We ran HSE06 on Co3Ta4Se12 (space group P-1, triclinic) and found that its calculated band gap is 0.37 eV.
When interstitial Li in InAlO3 (space group P63/mmc) is calculated with a hydrogen-like model (on r2SCAN's band mass) (remark: a hydrogen-like estimate), the defect's donor level, below the conduction-band bottom is 0.04 eV and the defect's deepest level, from the nearer band edge is 0.04 eV.
We ran DD-r2SCANH with spin-orbit coupling on perite PbBiO2Cl and found that its calculated band gap is 3.44 eV. Experiment gives it an optical gap of 2.45 eV (at an unstated temperature, by diffuse reflectance, on a powder).
When CuCd2InS4 (space group I-4, tetragonal) is calculated with r2SCAN+rVV10, the volume is 22.9 Å³/atom.